Formula, Symmetry, System, Functional, Remark, Result, observed
Ni2Si, "Pnma, No. 62", "isostructural with Co2Si, with b the shortest axis and c the longest", RPBE, -, a-axis length 5.073 Å; lattice parameter b 3.756 Å; c-axis length 7.118 Å, "a = 5.007 Å (powder XRD at room temperature, on the paper's own axes)"
Ge-doped polar orthorhombic Hf0.75Zr0.25O2 (Pca2₁) with Ge on 6.25% of cation sites, -, "fully relaxed, single Hf23Zr7Ge2O64 SQS", DFT (PBEsol), not checked against measurements, a-axis lattice parameter 5.261 Å; lattice constant b 5.006 Å; unit-cell parameter c 5.038 Å, -